- SnSiGeO6 (P1), +2.4% biaxial strain in the (010) plane, other dimensions held: WC effective mass of electrons 0.51 m0
- C15 Fe2Zr, -1.5% biaxial strain parallel to (001): SevenNet-0 (machine-learned potential) cell volume per atom 14 Å³/atom; vs measured: unstrained Fe2Zr (Fd-3m): volume 14.83 Å³/atom (diffraction)
- AlIn5P5Sb (Pmm2), +2% [100] uniaxial strain: hybrid DFT (HSE06) computed bandgap energy 0.9 eV
- ReRh3As4 (Pm), -2% biaxial strain parallel to (001): DFT (PBEsol) average DOS within approximately ±0.2 eV of the Fermi level 0.496 states/eV per atom, elastic strain energy 10.45 meV/atom, direction-averaged in-plane stress σ_ip (positive for tension) -5.593 GPa
- SrIn2O4 (Ama2): SevenNet-l3i5+D3(BJ) (machine-learned potential) E_f -1.9 eV atom⁻¹
- Zn4MgSe5 (I4/mmm): GAM average DOS within approximately ±0.2 eV of the Fermi level 0.242 states/eV per atom
- monoclinic TaBiBa2O6: GW (G0W0@HSE06) computed smallest direct gap 3.910 eV, median optical excitation energy 8.368 eV; vs measured: TaBiBa2O6 (R-3): band gap 3.2 eV (film, 40 nm, optical absorption)
- CH3Br (P21/c): rVV10 calculated density 2.367 g/cm^3, mean nearest-neighbour distance 1.270 angstrom, lattice parameter b 9.063 angstrom, unit-cell parameter c 7.490 angstrom, β (conventional cell) 106.6 degrees, mean first-shell distance ⟨R⟩ for the Br site 1.982 angstrom
- Zr4Si4Te2SeS (Aem2): DFT (PBEsol) cell volume per atom 19 Å³/atom
- S (P21/c): r²SCAN+D3(BJ) lattice parameter a 9.701 angstrom, lattice parameter b 7.683 angstrom, unit-cell parameter c 9.357 angstrom, calculated density 2.188 g/cm^3, mean nearest-neighbour distance 2.002 angstrom, β (conventional cell) 102.4 degrees; vs measured: a = 9.68, b = 7.641, c = 9.409 Å (163 K, X-ray structure analysis, on the paper's own axes), density 2 g/cm³ (monoclinic β)
- orthorhombic tungsten trioxide (Pbcn), +3.6% [001] uniaxial strain: DFT (r2SCAN) (remark: doubtful) directionally averaged hole effective mass (harmonic mean) 2.032 m0
- MgGaInO4 (R3m), +0.8% biaxial strain parallel to (0001): optB88-vdW (remark: doubtful) directionally averaged hole effective mass (harmonic mean) 2.709 m0
- WZrSe2Te2 (P-3m1): rev-vdW-DF2 average DOS within approximately ±0.2 eV of the Fermi level 0.511 states/eV per atom, modulus of rigidity (Hill average) 24.37 GPa, Young's modulus E in the Hill approximation 60.19 GPa, C11 89.68 GPa, C12 25.33 GPa, C13 20.17 GPa
- Au3PdZr2 (P4mm): hybrid DFT (HSE06) computed bandgap energy 0.0 eV
- silicon diselenide (P-3m1), +1.5% biaxial strain parallel to (0001): rVV10 cell volume per atom 23 Å³/atom; vs measured: unstrained SiSe2 (Ibam): volume 28.25 Å³/atom (diffraction)
- 1T'-tantalum ditelluride, under 3 GPa pressure: rev-vdW-DF2 average DOS within approximately ±0.2 eV of the Fermi level 0.367 states/eV per atom
- MnCu2AgSe4 (P1): DFT (r2SCAN) net spin moment 0.3 μB per atom
- V3C (Cmcm): DFT (PBEsol) computed bandgap energy 0.0 eV
- TaVGe (Imma): hybrid DFT (HSE06) average DOS within approximately ±0.2 eV of the Fermi level 0.381 states/eV per atom, modulus of rigidity (Hill average) 104.0 GPa, Young's modulus E in the Hill approximation 267.9 GPa, Poisson's ratio (Voigt–Reuss–Hill average) 0.288, polycrystalline P-wave velocity 5.559 km s⁻¹, aggregate shear-wave velocity V_S 3.034 km s⁻¹
- Li8Cu (C2/m): PET-OMat-S (machine-learned potential) modulus of rigidity (Hill average) 6.00 GPa, Young's modulus E in the Hill approximation 16.01 GPa, Poisson's ratio (Voigt–Reuss–Hill average) 0.333, polycrystalline P-wave velocity 4.428 km s⁻¹, aggregate shear-wave velocity V_S 2.213 km s⁻¹, Debye temperature derived from elastic moduli 282.5 K
- tetragonal hafnium oxide, +1.6% strain along the [110] axis, no transverse cell relaxation: GLLB-SC (remark: doubtful) directionally averaged hole effective mass (harmonic mean) 1.592 m0
- Cs2NaYbF6 (Fm-3m): SevenNet-0 (machine-learned potential) modulus of rigidity (Hill average) 15.02 GPa, Young's modulus E in the Hill approximation 38.99 GPa, C11 54.58 GPa, C12 20.88 GPa, C44 13.92 GPa, Poisson's ratio (Voigt–Reuss–Hill average) 0.298
- Hg4ZnMgS6 (Cm), in the unit cell of MgZnHg4Se6: hybrid DFT (HSE06) computed smallest direct gap 1.021 eV
- VSnS2Se2 (P-3m1): DFT (PBEsol) average DOS within approximately ±0.2 eV of the Fermi level 0.282 states/eV per atom, spin polarization near the Fermi level 70.73 %, maximum atom-resolved spin moment 1.119 μB
- demicheleite-(Br) (bismuth sulfobromide), (010) plane strained biaxially by +3.6%, remaining dimensions unchanged: GLLB-SC directionally averaged hole effective mass (harmonic mean) 1.240 m0
- C6H9BF3NO (P2_1/c): DFT-LDA computed smallest direct gap 3.806 eV
- Ta2SrPb3O9 (P-3m1): DFT (r2SCAN) effective mass of electrons 0.53 m0
- zinc selenide (P6_3/mmc): SevenNet-l3i5 (machine-learned potential) E_f -0.4 eV atom⁻¹; vs measured: ZnSe (F-43m): formation enthalpy -170.3 kJ/mol, or -0.8825 eV/atom
- titanium disulfide (P6_3/mmc): rev-vdW-DF2 average DOS within approximately ±0.2 eV of the Fermi level 0.376 states/eV per atom, modulus of rigidity (Hill average) 18.89 GPa, Young's modulus E in the Hill approximation 49.84 GPa, energy relative to the C2/m phase -43.39 meV/atom, Poisson's ratio (Voigt–Reuss–Hill average) 0.319
- Al4SiC4 (P6_3mc), -1% biaxial strain parallel to (0001): PET-OMAD-S+D3(BJ) (machine-learned potential) cell volume per atom 11 Å³/atom; vs measured: unstrained Al4SiC4 (P63mc): volume 11.20 Å³/atom (298 K, diffraction)
- YSc4GaN6 (P3m1): WC (remark: doubtful: it includes the strain energy of another functional's geometry) E_f -1.7 eV atom⁻¹
- ScB3N4 (Amm2): MS1 E_f -0.7 eV atom⁻¹